DFT results

intermetallic NiCuIn (P3m1), at a pressure of 10 GPa; PBEsol; volume 13.1 Å3/atom
Ru3Cu (Pmm2); PET-OMat-S (machine-learned potential); bulk elastic modulus 254 GPa
intermetallic CaLi<sub>2</sub> (I4/mmm); PBEsol; DOS within ~0.2 eV of E<sub>F</sub> 0.797 states/eV per atom
intermetallic La<sub>2</sub>Ni<sub>8</sub>GaCu (P-6m2); MACE-MPA-0 (machine-learned potential) (remark: without LO-TO splitting); highest phonon wavenumber at q = 0 (without LO–TO splitting) 276 cm^-1
In3GaTe2Se2 (Cm), -1% uniaxial strain along [100]; LDA; strain energy per atom 0.211 meV atom⁻¹; uniaxial stress σ (positive in tension) -0.227 GPa
V<sub>6</sub>CN<sub>2</sub> (P312); r2SCAN; DOS within ~0.2 eV of E<sub>F</sub> 0.464 states/eV per atom
ZrPCl (P3m1), under biaxial strain of +1.2% in the (0001) plane; PBE+D3(BJ); (0001) out-of-plane strain -0.539 %
intermetallic GaAl<sub>7</sub> (Cmmm), ε_[010] = -3%, uniaxial; PBEsol; cell length b 11.03 Å; mass density 3.322 g/cm^3
Hg2AsBr (R3m); PBE; volume 34.2 Å3/atom
intermetallic W<sub>2</sub>NiCuAl<sub>4</sub> (P4/mmm), under biaxial strain of +0.8% in the (001) plane; PBEsol; calculated electronic band gap 0.00 eV
B1 BaO; PBEsol; hole effective mass m<sub>h</sub>* harmonically averaged over directions 0.974 m0
Ga<sub>4</sub>As<sub>3</sub>P (P-43m); PBE; bulk elastic modulus 66 GPa
Pb<sub>2</sub>HfTiO<sub>6</sub> (lead hafnium titanium oxide) (P4/mmm); PBEsol; volume 13.0 Å3/atom
LaHgGa (P-6m2); PBEsol; length of lattice vector a 4.682 Å; unit cell dimension c 3.835 Å; mass density 9.332 g/cm^3; mean NN distance 2.907 Å
PbGe<sub>4</sub>Si<sub>7</sub> (Cm); r2SCAN; mass density 4.307 g/cm^3; mean NN distance 2.395 Å; length of lattice vector a 14.78 Å; cell length b 3.959 Å; unit cell dimension c 9.518 Å; angle between the a and c axes of the conventional cell 106.1 deg
Cs<sub>2</sub>Ag<sub>2</sub>SiGeO<sub>6</sub> (C2); PBEsol; volume 17.7 Å3/atom
intermetallic WMn (Cmm2); PET-OMat-S (machine-learned potential); volume 13.9 Å3/atom
Cd2SeTe (P4/nmm), started as Pmn21; rev-vdW-DF2; DOS within ~0.2 eV of E<sub>F</sub> 0.352 states/eV per atom; relative energy vs. the P4/nmm polymorph -0.16 meV atom⁻¹
Al<sub>4</sub>Se<sub>3</sub>S (Cm), at the lattice parameters of Ga<sub>4</sub>Se<sub>3</sub>S; r2SCAN+rVV10; hole effective mass m<sub>h</sub>* harmonically averaged over directions 0.484 m0
InGa<sub>3</sub>As<sub>4</sub> (indium gallium arsenide) (Cm), under biaxial strain of -0.8% in the (100) plane; PBE; volume 25.0 Å3/atom
HgZn<sub>5</sub>S<sub>6</sub> (mercury zinc sulfide) (P3m1); PET-OMat-S (machine-learned potential); bulk elastic modulus 65 GPa
TiHfS<sub>2</sub>Se<sub>2</sub> (P2/m); PBEsol; calculated electronic band gap 0.00 eV
CdHg<sub>3</sub>Se<sub>4</sub> (cadmium mercury selenide) (P-43m), under biaxial strain of -1% in the (001) plane; Stillinger-Weber (force field) (remark: without LO-TO splitting); highest phonon wavenumber at q = 0 (without LO–TO splitting) 235 cm^-1
ZrGeO<sub>4</sub> (I-4m2); PBEsol; length of lattice vector a 3.819 Å; unit cell dimension c 10.25 Å; mass density 5.062 g/cm^3; mean NN distance 1.931 Å; shortest O–X distance (X in the first shell) 1.888 Å; longest O bond length in the first coordination shell 2.429 Å
Zr<sub>2</sub>Rh<sub>4</sub>AlSb (zirconium rhodium aluminum antimonide) (R-3m); PBEsol; lowest zone-center optical phonon frequency (negative if imaginary) 55.48 cm^-1
TiTaSi<sub>4</sub> (titanium tantalum silicide) (C2/m), under biaxial strain of +1% in the (001) plane; rSCAN; DOS within ~0.4 eV of E<sub>F</sub> 0.390 states/eV per atom; strain energy per atom 2.115 meV atom⁻¹; direction-averaged in-plane stress σ<sub>ip</sub> (positive for tension) 2.490 GPa
HfGe<sub>2</sub>SiO<sub>8</sub> (Pm); r2SCAN; mean Ge-site bond distance (CN = 6) 1.901 Å
InGaN<sub>2</sub> (indium gallium nitride) (P3m1), (0001) plane strained biaxially by +2%, remaining dimensions unchanged; SevenNet-l3i5 (machine-learned potential); lowest zone-center optical phonon frequency (negative if imaginary) 110.6 cm^-1
L12 Pt3Ga (Pm-3m), on the lattice of Pt3Al; PET-MAD-S 1.6 (machine-learned potential); bulk elastic modulus 225 GPa
HgBeS<sub>2</sub> (mercury beryllium sulfide) (P4/mmm); PET-OMAD-S (machine-learned potential); volume 16.9 Å3/atom
orthorhombic Ti<sub>3</sub>Sn, ε_[010] = -1%, uniaxial; r2SCAN; volume 17.8 Å3/atom
Na2S (P63/mmc); MACE-MPA-0 (machine-learned potential); volume 20.9 Å3/atom; vs expt.: Na2S (Fm-3m): volume = 23.39 Å³/atom (diffraction)